DFT results

r²SCAN predicts that antifluorite lithium sulfide has a calculated minimum direct energy gap of 4.93 eV. HSE06 predicts that Tl2MgHfS4 in C2/c, #15 has a calculated minimum direct energy gap of 1.69 eV. HSE06 gives Rb2KSbCl6 in Fm-3m, #225 a calculated minimum direct energy gap of 4.20 eV. HSE06 gives SbBO4 in I-4, #82 a calculated minimum direct energy gap of 4.99 eV. HSE06 gives lutetium chloride in C2/m, #12 a calculated minimum direct energy gap of 6.26 eV. r²SCAN gives Na2ZnGeS4 in C2/c, #15 a calculated minimum direct energy gap of 2.28 eV. HSE06 gives InTiTaO6 in P4_2nm, #102 a calculated minimum direct energy gap of 3.90 eV, a D_calc of 7.02 g/cm3 and an energy above the convex hull of competing phases of 48 meV/atom. HSE06 gives Sr3SnSeS3 in Cm a calculated minimum direct energy gap of 1.79 eV, a calculated band gap in the presence of spin-orbit coupling of 1.69 eV, a D_calc of 4.13 g/cm3 and an energy above the convex hull of competing phases of 27 meV/atom. HSE06 gives NiPt3S4 in Cmmm a calculated minimum direct energy gap of 1.39 eV. r2SCANh gives Ca2AlVO6 in P21/c a calculated minimum direct energy gap of 2.78 eV and a D_calc of 4.15 g/cm3. HSE06 predicts that half-Heusler ScNiBi in F-43m, #216 has a calculated minimum direct energy gap of 1.30 eV. HSE06 gives In3P4H3 in P63mc a calculated minimum direct energy gap of 1.95 eV and a D_calc of 3.70 g/cm3. HSE06 predicts that Na2SiH6 in P-3m1, #164 has a calculated minimum direct energy gap of 2.52 eV. In the lab, InSbO4 (tetragonal, P42/mnm) shows a density of 6.89 g/cm³ (calculated from lattice parameters). HSE06 predicts that InSbO4 in P2/c has a calculated minimum direct energy gap of 3.12 eV, a D_calc of 6.92 g/cm3 and an energy above the convex hull of competing phases of 11 meV/atom. HSE06 gives Rb2AgScF6 in Fm-3m, #225 a calculated minimum direct energy gap of 5.47 eV. Experiment gives Ta2O5 (Amm2) a band gap of 4.0 eV (powder, diffuse reflectance). Experiment gives Ta2O5 (phase not stated) a band gap of 3.9 eV. Experiment gives Ta2O5 (tetragonal (high)) a density of 8.5 g/cm³. HSE06 predicts that B-tantalum pentoxide has a calculated minimum direct energy gap of 4.93 eV, a calculated band gap in the presence of spin-orbit coupling of 4.71 eV, a D_calc of 8.73 g/cm3 and an energy above the convex hull of competing phases of 9 meV/atom. HSE06 predicts that ThPtGe in F-43m, #216 has a calculated minimum direct energy gap of 0.87 eV. HSE06 gives Li3ZnSbO5 in Cm, #8 a calculated minimum direct energy gap of 3.22 eV. HSE06 gives MnZn2As2 in P-3m1 a calculated minimum direct energy gap of 1.40 eV. PBE0 predicts that LuGeF7 in P21/c has a calculated minimum direct energy gap of 9.20 eV and a D_calc of 5.44 g/cm3. r²SCAN predicts that Ba3LaCu8P15 in C2/c, #15 has a calculated minimum direct energy gap of 0.19 eV. HSE06 predicts that BaHBO2 in P2_1/c, #14 has a calculated minimum direct energy gap of 6.15 eV. HSE06 gives NaN3 in R-3m a calculated minimum direct energy gap of 5.78 eV. HSE06 gives K2NiC2 in P-3m1 a calculated minimum direct energy gap of 1.12 eV. HSE06+D3 predicts that Sb(NH2)S in Immm has a calculated minimum direct energy gap of 0.80 eV and a D_calc of 4.01 g/cm3. r²SCAN gives Hf2Ni2AlSb in R3m, #160 a calculated minimum direct energy gap of 0.61 eV. HSE06 predicts that ZrTaN3 in C2/m, #12 has a calculated minimum direct energy gap of 1.29 eV. HSE06 gives SnSbTe2Cl in R3m a calculated minimum direct energy gap of 1.22 eV. HSE06 gives TlGeF3 in Cm, #8 a calculated minimum direct energy gap of 4.35 eV. HSE06 gives silver perrhenate in Cmcm, #63 a calculated minimum direct energy gap of 3.78 eV. HSE06 gives potassium dichloroiodate in P6_3/mmc, #194 a calculated minimum direct energy gap of 2.65 eV. HSE06 gives Hg2Zn3(CN)4Cl2 in Cm, #8 a calculated minimum direct energy gap of 3.98 eV.